compound	symmetry	case	method	volume [Å³/atom]	observed
MoP (molybdenum phosphide)	#194	started as NiAs type	PBEsol	14.2	MoP (P-6m2): volume = 14.35 Å³/atom (diffraction)